* tetragonal BaTiO3 (P4mm): GW (G0W0@LDA) calculated smallest direct gap 3.780 eV [measured: smallest direct gap = 3.13 eV (tetragonal, single crystal, 298 K, from k^2 extrapolation, optical absorption edge)]
* Cu3Au-type SnPt3: PET-OMAD-S (machine-learned potential) bulk modulus 205 GPa
* HfZr2TiSi4 (Pm), -2% uniaxial strain along [001]: DFT-PBE density of states within about 0.4 eV of the Fermi level 0.350 states/eV per atom, energy relative to the unstrained cell 5.805 meV/atom, uniaxial stress, positive in tension -5.506 GPa
* ZrTiSiGe (Pmmm): DFT-r2SCAN volume 17.1 Å³/atom
* PbH2 (P41212): PET-MAD-S 1.6 (machine-learned potential) volume 17.0 Å³/atom
* tetragonal GeHf5N8 (No. 82): DFT-PBE calculated band gap 1.81 eV
* MoCo2 (Fd-3m): r²SCAN+rVV10 density of states within about 0.2 eV of the Fermi level 0.964 states/eV per atom, spin polarisation near the Fermi level -11.03 %, largest spin moment on one atom 1.734 μB
* delafossite silver aluminum oxide (No. 166): PBEsol+D3 volume 10.9 Å³/atom [measured: AgAlO2 (P63/mmc): volume = 11.09 Å³/atom (diffraction)]
* trigonal Zn5CdS6 (No. 156), external pressure of 1.5 GPa: DFT-PBEsol electron effective mass 0.17 m_e
* tetragonal titanium(IV) oxychloride (No. 123): PET-OMat-S (machine-learned potential) volume 22.0 Å³/atom
* cubic SnTiBa2O6 (No. 225): DFT (LDA) static dielectric constant 27.0
* hexagonal gallium(III) nitride, uniaxially strained by -1% along [0001]: DFT-r2SCAN calculated band gap 2.35 eV [measured: unstrained GaN (hexagonal, P63mc): band gap = 3.5 eV (0 K)]
* hexagonal PbFCl (No. 194), uniaxially strained by -1% along [0001]: PET-MAD-S 1.6 (machine-learned potential) energy relative to the unstrained cell 0.233 meV/atom, uniaxial stress, positive in tension -0.355 GPa
* tetragonal GePb3 (No. 115), external pressure of 1 GPa: DFT-PBE volume 37.4 Å³/atom
* SnSi3C4 (P-43m): DFT-PBEsol hole mass (harmonic mean over directions) 0.592 m_e
* HfSSe (P-3m1), P-3m1 order with 12% unlike pairs: DFT-r2SCAN (remark: doubtful: it includes the strain energy of another functional's geometry) formation energy -1.69 eV/atom